Compound & Symmetry & System & Theory & Mean atomic volume [Å3/atom] & expt. \\
\hline
Al2SiTe & P-4m2 & - & r2SCAN+rVV10 & 26.2 & - \\
ThPtAl3 & I4mm & - & r²SCAN & 19.7 & - \\
arsenic triselenide & R$\bar{3}$m & - & rev-vdW-DF2 & 23.2 & As2Se3 (P21/c): volume 25.62 Å³/atom (diffraction) \\
Ti6C5 & C2/m & - & r²SCAN & 11.1 & - \\
In1 Mn2 Pd4 Sb1 & R$\bar{3}$m & - & r²SCAN & 16.4 & - \\
Ga1 Se3 Y4 & R$\bar{3}$m & spin-restricted & r²SCAN & 24.4 & - \\
Al2 Be1 N4 Si1 & Pc & - & r2SCAN+rVV10 & 9.3 & - \\
C2 Co1 Th1 & Amm2 & - & r²SCAN & 13.1 & - \\
silver ditungstate & P$\bar{1}$ & - & HSE & 14.9 & volume 13.88 Å³/atom (diffraction) \\
CuGa3(NO2)4(NO3)16 & C2 & - & r2SCAN+rVV10 & 12.2 & - \\
B4 Ce1 Rh4 & P4$_2$/nmc & - & r²SCAN & 11.8 & - \\
Ba1 Nb1 S3 & P6$_3$/mmc & - & r²SCAN & 23.7 & - \\
B1 C16 V40 & P1 & spin-restricted & r²SCAN & 10.5 & - \\
kesterite-type CuZn$_2$InS$_4$ & - & - & r²SCAN & 20.4 & - \\
Er1 Li1 O8 W2 & P2/c & - & r²SCAN & 12.0 & - \\
Bi24SnGeO40 & P23 & - & r2SCANh & 16.1 & - \\